First-principles data

CuAgO (Cmme, #67) by GGA-PBEsol → average volume per atom 14.6 Å3/atom
ordered MoS0.5Se1.5 (P-3m1, #164), -0.75% biaxial strain in the (0001) plane by r2SCAN+D3(BJ) → average volume per atom 19.5 Å3/atom
SrCaSn2O6 (Imm2) by rigid-ion Morse (force field) → average volume per atom 12.9 Å3/atom
Ruddlesden-Popper Sr2TiO4 (I4/mmm), at 6 GPa by GGA-PBEsol → average volume per atom 12.9 Å3/atom [experimental value: Sr2TiO4 (I4/mmm) at ambient pressure: volume = 13.58 Å³/atom (diffraction)]